Simulation summary

## SnSi5Ge6 in Cm
WC results
formation energy from the elements: 0.04 eV per atom

## Na3VAs2Cl2 in Fmm2
PET-OMat-S (machine-learned potential) results
formation energy from the elements: -0.77 eV per atom

## CuNi2O3 in P-3m1
WC results
remark: doubtful: it includes the strain energy of another functional's geometry
formation energy from the elements: -0.53 eV per atom

## SrSnPCl in R3m
DFT-PBEsol results
formation energy from the elements: -1.22 eV per atom

## W2HfSnTe8 in C2/m
DFT-PBEsol results
formation energy from the elements: -0.14 eV per atom

## Sc2TiAlO6 in Fm-3m
DFT-PBEsol results
formation energy from the elements: -2.90 eV per atom

## WSnTe4 in P3m1
DFT (r2SCAN) results
remark: doubtful: it includes the strain energy of another functional's geometry
formation energy from the elements: 0.10 eV per atom

## argutite (GeO2)
DFT-PBEsol results
remark: doubtful
formation energy from the elements: -1.79 eV per atom
lab value: formation enthalpy -580.1 kJ/mol, or -2.004 eV/atom (298.15 K)

## cubic K2TeBr6 in Fm-3m
DFT-PBE results
formation energy from the elements: -1.11 eV per atom

## InBPAs in R3m
DFT-PBE results
formation energy from the elements: 0.13 eV per atom

## Lu2MnGeTe5 in P3m1
DFT (LDA) results
remark: doubtful: it includes the strain energy of another functional's geometry
formation energy from the elements: -0.59 eV per atom

## MgZn5S6 in P3m1
PET-OMat-S (machine-learned potential) results
formation energy from the elements: -0.91 eV per atom

## In2GaSbAs2 in Imm2
DFT (LDA) results
formation energy from the elements: -0.19 eV per atom

## Pb3GeSn2 in P3m1
rev-vdW-DF2 results
formation energy from the elements: 0.23 eV per atom

## ScInN2 in R-3m
MACE-MPA-0 (machine-learned potential) results
formation energy from the elements: -0.82 eV per atom

## CoCuIn in P3m1
DFT-PBEsol results
remark: doubtful: it includes the strain energy of another functional's geometry
formation energy from the elements: 0.17 eV per atom